DFT results

1. Bi4SeTe5 (No. 10): r2SCAN+D3(BJ) ΔH_f -0.3 eV per atom
2. Sc2Se (I4/mmm): HSE06 cell volume per atom 19 A^3/atom
3. α-quartz silica (No. 154): HSE06 unit-cell parameter a 4.980 angstrom, c lattice constant 5.466 angstrom; vs experiment: a = 4.913, c = 5.405 Å (low quartz (α quartz))
4. ThCr2Si2-type LaCo2P2: LDA DOS near E_F (about ±0.2 eV) 0.741 states/eV per atom, spin polarization P close to the Fermi level 36.77 %, highest spin magnetic moment among all atomic sites 0.423 μB; vs experiment: ordered moment 0.4 μB (tetragonal, for Co)
5. CdAlInO4 (No. 74): PBEsol isotropic aggregate V_S 3.078 km/s, Θ_D (elastic) 447.9 K
6. IrCo2Cu2Al5 (C2/m), (010) surface, 8.0 Å film: MS1 E_vac − E_F 4.6 eV
7. WMn2Si (No. 225), (110) slab, 4.1 Å thick layer: r²SCAN calculated E_gap 0.0 eV
8. Hf3Ti2Ge3 (No. 193), Pb_Ge defect, 1 in every 12 substituted: PBEsol DOS near E_F (about ±0.4 eV) 0.579 states/eV per atom
9. Ti2Nb, (001)-oriented film, ca. 13 Å thick: PBEsol unit-cell parameter a 3.393 angstrom, mean NN distance 2.772 angstrom, vertical height h between the lowest and highest atoms 11.52 angstrom
10. PdAg5 (No. 65), (010) slab, 12.0 Å thick layer: PET-OMAD-S (machine-learned potential) E_surf 1.1 J m⁻²
11. Cr2Co (No. 139), neutral Va_Cr defect, 27-atom host supercell, Co-rich regime: LDA (remark: doubtful: it includes the strain energy of another functional's geometry) defect formation energy 3.0 eV
12. VPd5Au2 (No. 139), (100) slab, 7.9 Å thick layer: PBEsol mean NN distance 2.606 angstrom, extent of the slab's atomic coordinates along the surface normal 6.072 angstrom, shortest interatomic contact 2.434 angstrom
13. WPt3 (No. 59), (100) slab, 9.1 Å thick layer: r²SCAN E_surf 2.1 J m⁻²
14. YMnNiGe2 (No. 119), (100) slab, 8.0 Å thick layer: PBEsol calculated E_gap 0.0 eV
15. LuAg4 (C2/m), neutral Lu vacancy, 30-atom cell, Ag-rich: HSE06 (remark: doubtful: it includes the strain energy of another functional's geometry) defect formation energy 1.2 eV
16. In3Ga5Sb8 (No. 115), neutral Va_In defect (site 2 of 2), calculated in a cell of 32 atoms: HSE06 calculated largest energy gap near the Fermi level 0.220 eV, calculated energy gap between occupied and unoccupied states 0.000 eV
17. PbHfO3 (lead hafnate) (No. 12), (110) slab, 7.5 Å thick layer: rev-vdW-DF2 E_vac − E_CBM 2.4 eV
18. HfSb2 (hafnium diantimonide) (No. 129): PET-MAD-S 1.6 (machine-learned potential) cell volume per atom 24 A^3/atom; vs experiment: HfSb2 (Pnnm): volume 24.00 Å³/atom (diffraction)
19. TaWMo3S10 (Cm), sheet, 1 layer: LDA (remark: doubtful: it includes the strain energy of another functional's geometry) ΔH_f -1.1 eV per atom
20. Al4N3P (P3m1), neutral Al vacancy (site 3 of 4), 32-atom cell, from the pure elements: PET-OMat-S (machine-learned potential) defect formation energy 4.9 eV
21. MnFeSi2 (P4/mmm), Ru substituting for Fe, 1 in 8: vdW-DF-cx DOS near E_F (about ±0.4 eV) 0.715 states/eV per atom
22. CsLiCu2Br4 (I222), (100) surface, 9.8 Å film: r2SCAN+D4+SOC (remark: doubtful: it includes the strain energy of another functional's geometry) E_surf 0.3 J m⁻²
23. LaRhGa4SiGe (No. 99): rev-vdW-DF2 (remark: doubtful: it includes the strain energy of another functional's geometry) ΔH_f -0.5 eV per atom
24. Hf2TiSe3Te3 (No. 156), neutral Va_Te defect (site 3 of 3), 36-atom supercell, referenced to the pure elements: LDA (remark: doubtful: it includes the strain energy of another functional's geometry) defect formation energy 2.8 eV
25. UCuO4 (P21/c): PBEsol ΔH_f -2.2 eV per atom
26. Mg2Cd2Se3Te (No. 160), neutral Te_Cd defect (next to 1 Se and 3 Te), 32-atom supercell, referenced to the pure elements: PBEsol defect formation energy 2.2 eV
27. CdI2 (R-3m): r2SCAN+D3(BJ)-ATM cell volume per atom 37 A^3/atom; vs experiment: volume 35.47 Å³/atom (diffraction)
28. ScInS3 (Cc), Cl substituting for S (next to 2 In and 1 Sc), 1 in 18: LDA (remark: doubtful: it includes the strain energy of another functional's geometry) substitutional energy 0.1 eV
29. CuZnAs (No. 216), Ga_Zn defect, 1 in every 8 substituted: r²SCAN DOS near E_F (about ±0.4 eV) 0.224 states/eV per atom
30. BaPt3Ni2 (P6/mmm), neutral Ba vacancy, 36-atom cell: PBEsol DOS near E_F (about ±0.4 eV) 1.205 states/eV per atom
31. AlAsSiS (P3m1), sheet, 1 layer: r2SCAN+D3(BJ) (remark: doubtful) E_vac − E_CBM 3.9 eV
32. Ta3Mo2Fe (No. 123): HSE06 calculated E_gap 0.0 eV